Simulation summary

PET-MAD-S 1.6 (machine-learned potential) run on LaSF (No. 166) finished: mean lattice thermal conductivity at 300 K = 3.326 W/(m K), lattice thermal conductivity across the c axis at 300 K = 3.485 W/(m K), lattice thermal conductivity along the c axis at 300 K = 3.008 W/(m K), mean lattice thermal conductivity at 300 K with a single isotope of each element = 3.329 W/(m K)
DFT-PBEsol run on KScZr2O6 (Imm2) finished: lowest optical phonon at the zone centre (negative if imaginary) = -63.15 cm⁻¹, mean electronic relative permittivity = 4.846, long-wavelength refractive index (mean over directions) = 2.201
DFT (LDA) run on Pd3AgCa8 (No. 89) finished: energy of formation = -0.47 eV/atom
r2SCAN+D3(BJ) run on MoOBr2Cl2 (No. 1) finished: volume = 24.7 Å³/atom
DFT-r2SCAN run on In2O3 (No. 60), biaxial ε∥ = +1.5%, (010) plane (remark: without LO-TO splitting) finished: top optical phonon = 600 cm-1; vs experiment: unstrained In2O3 (cubic bixbyite, Ia-3): highest zone-centre phonon = 628 cm⁻¹ (powder, 300 K, Raman scattering)
HSE06@PBE run on CaI2 (No. 136) finished: calculated band gap = 4.59 eV; vs experiment: CaI2 (P-3m1): band gap = 6.0 eV
DFT (LDA) run on MgTe (No. 129) (remark: doubtful: it relaxed to a cell whose proportions differ from the given one's by over 8%) finished: volume = 28.4 Å³/atom; vs experiment: MgTe (P63mc): volume = 32.42 Å³/atom (diffraction)
DFT-PBEsol run on Mn3CoB2 (No. 42) finished: bulk modulus = 313 GPa
DFT-HSE06 run on In2Ag2Sb (No. 164) finished: energy of formation = 0.06 eV/atom
PET-MAD-S 1.6+D3(BJ) (machine-learned potential) run on CuAu-ordered AlCuSe2 finished: lowest optical phonon at the zone centre (negative if imaginary) = 72.63 cm⁻¹
PET-OMat-S+D3(BJ) (machine-learned potential) run on Li3Ba2SrP3 (R32) finished: volume = 23.5 Å³/atom
r2SCAN+rVV10+SOC run on AuCuLa10 (No. 139) finished: energy of formation = -0.15 eV/atom
DFT-HSE06 run on Si7C (P-4m2), +1% biaxial strain in the (001) plane, other dimensions held (remark: doubtful) finished: calculated smallest direct gap = 0.368 eV
DFT-r2SCAN run on LiSe (Cmce) (remark: doubtful: it relaxed to a cell whose proportions differ from the given one's by over 8%) finished: volume = 19.7 Å³/atom
DFT-PBEsol run on InGaAl2Sb4 (P-4m2) (remark: without LO-TO splitting) finished: top optical phonon = 323 cm-1
LDA (VWN) run on GaCo3Sc2 (No. 166) finished: density of states within about 0.2 eV of the Fermi level = 1.186 states/eV per atom
SCAN+rVV10 run on Cd4ZnSSe4 (R3m) (remark: doubtful: it includes the strain energy of another functional's geometry) finished: energy of formation = -0.69 eV/atom
PET-OMat-S (machine-learned potential) run on Ti2GaN (R-3m), +2.25% shear strain between [1-100] and [0001] finished: energy relative to the unstrained cell = 1.857 meV/atom, shear stress = 2.014 GPa
DFT (LDA) run on vulcanite CuTe (No. 59), biaxial ε∥ = +4.5%, (001) plane finished: density of states within about 0.2 eV of the Fermi level = 0.439 states/eV per atom, mean Fermi velocity = 6.003 10⁵ m/s, mean in-plane stress, positive in tension = 3.037 GPa
PET-OMat-S (machine-learned potential) run on wolframite-type TaGaO4 (No. 13) finished: lowest optical phonon at the zone centre (negative if imaginary) = 110.8 cm⁻¹, mean lattice thermal conductivity at 300 K = 7.322 W/(m K), mean lattice thermal conductivity at 300 K with a single isotope of each element = 7.337 W/(m K)
SevenNet-l3i5 (machine-learned potential) run on AlGaHgS3Se (No. 1) finished: lowest optical phonon at the zone centre (negative if imaginary) = 49.26 cm⁻¹
DFT-PBEsol run on Pt2W (No. 139) finished: lowest optical phonon at the zone centre (negative if imaginary) = 75.61 cm⁻¹
r2SCAN+D3(BJ) run on Bi2As3P3S12 (No. 6) finished: highest zone-centre vibration of the computed cell = 497.2 cm⁻¹
sX-LDA run on HgRb2Se2 (No. 139) finished: calculated smallest direct gap = 2.111 eV
WC run on B2 MgAu, biaxial ε∥ = +0.75%, (001) plane finished: density of states within about 0.2 eV of the Fermi level = 0.280 states/eV per atom, mean Fermi velocity = 13.66 10⁵ m/s, energy relative to the unstrained cell = 0.186 meV/atom, mean in-plane stress, positive in tension = 0.442 GPa
SevenNet-l3i5 (machine-learned potential) run on CuCo3W2 (No. 166) finished: elastic constant C44 = 114.2 GPa, Poisson's ratio (Hill average) = 0.304, longitudinal speed of sound in a polycrystal = 5.788 km/s, transverse speed of sound in a polycrystal = 3.070 km/s, elastic Debye temperature = 441.0 K
DFT-HSE06 run on cubic BaSnO3 (Pm-3m) finished: calculated band gap = 2.61 eV; vs experiment: band gap = 3.17 eV (cubic perovskite, single crystal, 5 K, optical absorption)
DFT-PBEsol run on Cu4InAu3Sn4 (I-42m) finished: transverse speed of sound in a polycrystal = 1.497 km/s, elastic Debye temperature = 188.3 K
DFT-HSE06 run on InB6P7 (No. 44) finished: volume = 13.1 Å³/atom
DFT-PBEsol run on AgBa2P (No. 160) finished: hole mass (harmonic mean over directions) = 0.904 m_e, shear modulus (Hill average) = 11.81 GPa, Young's modulus (Hill average) = 30.47 GPa, elastic constant C11 = 40.01 GPa, elastic constant C12 = 19.35 GPa
PET-OMAD-S (machine-learned potential) run on Y2CS (R3m), -2.25% biaxial strain in the (11-20) plane, other dimensions held finished: energy relative to the unstrained cell = 16.01 meV/atom, mean in-plane stress, positive in tension = -6.479 GPa
DFT-HSE06 run on Au2Cu2Mo (No. 164), lattice parameters set to MoPd2Au2 values finished: calculated band gap = 0.00 eV